Calculated properties

L12 Pd3Ti, -3% (111) biaxial strain; DFT-r2SCAN; lattice constant a 3.848 Å; density 10.72 g/cm³; mean distance to the nearest neighbour 2.674 Å; shortest distance from Ti to its first shell of neighbours 2.674 Å; longest distance from Ti to its first shell of neighbours 2.767 Å; strain normal to the (111) plane 2.070 % [expt.: unstrained Pd3Ti (Pm-3m): a = 3.82 Å (diffraction)]
MoFeSr2Se6 (Fm-3m, #225); DFT-PBEsol; lattice constant a 9.825 Å; density 5.609 g/cm³; mean distance to the nearest neighbour 2.638 Å